- ZnGePAs [Cc], P-site Se, substitution level 1/8: PET-OMat-S (machine-learned potential) substitution energy 0.03 eV
- Ba2AgZn4Al3 [P-4m2], Ag-site Pb, substitution level 1/4: HSE06 hybrid DFT substitution energy -0.39 eV
- In5AlAs6 [Pm], Sn substituting for In (site 5 of 5), 1 in 10: WC (remark: doubtful: it includes the strain energy of another functional's geometry) substitution energy 0.70 eV
- anti-CdI2-type tantalum hemicarbide, Ta-site Gd, substitution level 1/18: SCAN+rVV10 DOS near EF (about ±0.4 eV) 0.343 states/eV per atom, spin polarisation in the vicinity of the Fermi level -8.33 %, total spin magnetic moment of the cell 7.78 μ_B, highest spin magnetic moment among all atomic sites 6.975 μ_B
- Ca6AgGa5 [Cmmm], (100) surface, 7.7 Å film: GGA-PBEsol mean nearest-neighbor separation 3.082 Å, height difference between the highest and lowest nuclei in the film 5.266 Å, minimum atomic pair distance r_min 2.979 Å
- cubic BaFeO3 [Pm-3m], Ge substituting for Fe, 1 in 7: r2SCAN meta-GGA DOS near EF (about ±0.4 eV) 0.081 states/eV per atom, spin polarisation in the vicinity of the Fermi level 32.09 %, total spin magnetic moment of the cell 24 μ_B
- fct CoPt, Pt-site Lu, substitution level 1/16: MACE-MPA-0 (machine-learned potential) substitution energy -0.52 eV
- A15 chromium, Pd substitutional (12-fold site), substitution level 1/32: HSE12s (remark: doubtful: the cell isn't fully relaxed) DOS near EF (about ±0.4 eV) 0.429 states/eV per atom
- GaTaO4 [I41md]: r2SCAN meta-GGA enthalpy of formation -2.65 eV/atom
- Ba5Au2Ga [I4/mcm], neutral Ga monovacancy, 32-atom host supercell, chemical potentials taken from the elemental phases: HSE06 hybrid DFT (remark: doubtful: it includes the strain energy of another functional's geometry) formation energy 1.04 eV
- Ca4FeO5 [I4/m], (100) surface, 14.7 Å film: r2SCAN meta-GGA net spin moment 0.40 μB/atom
- IrRhCoCu [P3m1], Co-site Mn, substitution level 1/9: r2SCAN meta-GGA (remark: doubtful: it includes the strain energy of another functional's geometry) substitution energy -0.17 eV
- In4GaP2As3 [P1], P-site N (next to 1 Ga and 3 In), substitution level 1/6: PBEsol+D3(BJ) (remark: doubtful: it includes the strain energy of another functional's geometry) substitution energy 0.39 eV
- Ti3VC2P2 [P3m1]: WC DOS near EF (about ±0.2 eV) 0.512 states/eV per atom
- Au8Ag3In2 [Cmmm], neutral Au-on-Ag antisite (12-fold site), 26-atom cell, from the pure elements: r2SCAN meta-GGA formation energy 0.05 eV
- ZrTiI4, neutral Ti antisite on the Zr site in a sheet, 36-atom simulation cell: GGA-PBEsol IP 4.10 eV
- Co2Pd [P-62m], (10-10) surface, 7.8 Å film: r2SCAN meta-GGA DOS near EF (about ±0.2 eV) 0.706 states/eV per atom, spin polarisation in the vicinity of the Fermi level -67.88 %, highest spin magnetic moment among all atomic sites 2.200 μ_B
- Rb4Au2SbBi [Amm2], Au-site Mn, substitution level 1/8: GGA-PBEsol substitution energy 1.83 eV
- Ir4Rh5Ni [P4/mmm]: r2SCAN meta-GGA cell parameter a 2.694 Å, c 18.80 Å, density ρ 16.34 g cm⁻³, mean nearest-neighbor separation 2.660 Å, minimum atomic pair distance r_min 2.594 Å
- LN-type zinc metastannate, Sn-site Na, substitution level 1/8: DD-RSH-CAM calculated largest eigenvalue gap in the neighborhood of the Fermi level 1.600 eV, calculated energy gap between occupied and unoccupied states 1.481 eV, total spin magnetic moment of the cell 3 μ_B, highest spin magnetic moment among all atomic sites 0.627 μ_B; vs observed: undoped ZnSnO3 (R3c): band gap = 3.4 eV
- CrSb3S8 [R-3m]: r2SCAN+rVV10 cell parameter a 7.239 Å, c 17.60 Å, density ρ 4.203 g cm⁻³, mean nearest-neighbor separation 2.482 Å, average distance from S to its 3 nearest neighbors 2.542 Å
- barium triselenide [Cmcm], Se-site As (5-fold site), substitution level 1/24: TM (remark: doubtful: it includes the strain energy of another functional's geometry) substitution energy 1.54 eV
- Mn3Ga [P21/m]: r2SCAN meta-GGA (remark: doubtful: the cell isn't fully relaxed) DOS near EF (about ±0.4 eV) 0.750 states/eV per atom, spin polarisation in the vicinity of the Fermi level 2.29 %, highest spin magnetic moment among all atomic sites 3.726 μ_B; vs observed: Mn3Ga (I4/mmm): ordered moment = 2 μB (powder, for Mn, neutron diffraction)
- Cu3BiTe4 [Fmm2]: HSE06 hybrid DFT calculated bandgap 0.00 eV